{"formula": "trigonal SrCd2Sb2", "sg": "P-3m1, no. 164", "xc": "PET-MAD-S 1.6 (machine-learned potential)", "mean atomic volume [Å3/atom]": 30.7, "expt.": "volume 30.04 Å³/atom (diffraction)"}
{"formula": "monoclinic ordered Hf0.5Zr0.5Se2", "sg": "C2/m, no. 12", "xc": "PBE+D3(BJ)", "mean atomic volume [Å3/atom]": 24.2}
{"formula": "tetragonal SnPbTe2", "sg": "P4/mmm, no. 123", "xc": "SevenNet-l3i5 (machine-learned potential)", "mean atomic volume [Å3/atom]": 34.2}
{"formula": "rhombohedral AlCu", "sg": "R-3m, no. 166", "xc": "PET-MAD-S 1.6 (machine-learned potential)", "mean atomic volume [Å3/atom]": 13.4, "expt.": "AlCu (C2/m): volume 14.03 Å³/atom (diffraction)"}